Hf2TiN3 (space group I4/mmm) / GGA-PBE / volume: 11.1 Å³ per atom
hexagonal CuCo (space group P-6m2) / SevenNet-0 (machine-learned potential) / volume: 11.4 Å³ per atom
cubic MgO (space group F-43m) / LDA / volume: 11.6 Å³ per atom [experiment: MgO (Fm-3m): volume = 9.34 Å³/atom (300 K, diffraction)]
Fe3Co2NiSn6 (space group Cmmm) / MACE-MPA-0 (machine-learned potential) / volume: 17.5 Å³ per atom
rhombohedral ordered Sn₀.₅Si₀.₅C (space group R3m) / GGA-PBEsol / volume: 13.0 Å³ per atom
monoclinic ordered SnS₁.₅Se₀.₅ (space group Cm) / PET-OMAD-S+D3(BJ) (machine-learned potential) / volume: 21.7 Å³ per atom
Zr3S4Se2 (space group C2/m) / PBE+D3(BJ) / volume: 22.7 Å³ per atom
cubic Ba₄SO₃ (space group Pm-3m) / MACE-MPA-0 (machine-learned potential) / volume: 25.3 Å³ per atom
B1 NaF / revPBE / volume: 13.9 Å³ per atom [experiment: volume = 12.49 Å³/atom (341 K, diffraction)]
CeO2 (space group I41/amd) / LDA / volume: 17.3 Å³ per atom [experiment: CeO2 (Fm-3m): volume = 13.18 Å³/atom (298 K, diffraction)]
wurtzite MgS (space group P63mc) / MACE-MPA-0 (machine-learned potential) / volume: 23.2 Å³ per atom [experiment: MgS (Fm-3m): volume = 17.61 Å³/atom (diffraction)]
monoclinic PdSeO₃ (space group P2₁/m) / rev-vdW-DF2 / volume: 15.1 Å³ per atom [experiment: volume = 15.14 Å³/atom (193 K, diffraction)]
antifluorite Na2S (space group Fm-3m) / GGA-PBE / volume: 23.5 Å³ per atom [experiment: volume = 23.39 Å³/atom (diffraction)]
monoclinic PtSnS₄ (space group P2/m) / PET-OMat-S+D3(BJ) (machine-learned potential) / volume: 19.8 Å³ per atom
InAl5As6 (space group P3m1) / GGA-PBEsol (remark: doubtful) / volume: 23.7 Å³ per atom
monoclinic GaAl₂In₃S₂Se₄ (space group Cm) / SevenNet-l3i5+D3(BJ) (machine-learned potential) / volume: 26.0 Å³ per atom
hexagonal close-packed Mg / PET-OMAD-S (machine-learned potential) / volume: 22.4 Å³ per atom [experiment: volume = 23.24 Å³/atom (diffraction)]
triclinic Al₂GaInSe₆ (space group P1) / RPBE+D3 / volume: 26.3 Å³ per atom
L12 FeNi3 (space group Pm-3m) / GGA-PBEsol / volume: 10.6 Å³ per atom [experiment: volume = 11.14 Å³/atom (diffraction)]
In6P3Sb2As (space group Cm) / GGA-PBEsol / volume: 28.8 Å³ per atom
monoclinic Pt₂PdCs₂S₄ (space group C2/m) / GGA-PBEsol / volume: 26.3 Å³ per atom
Mg2Zn3Cd3O8 (space group Pm) / GGA-PBEsol / volume: 13.4 Å³ per atom
K2NiF4-type SnBa₂O₄ / MACE-MPA-0 (machine-learned potential) / volume: 17.0 Å³ per atom [experiment: volume = 16.17 Å³/atom (diffraction)]
tetragonal RuSnBa₂O₆ (space group P4/mmm) / GGA-PBE (remark: doubtful) / volume: 14.2 Å³ per atom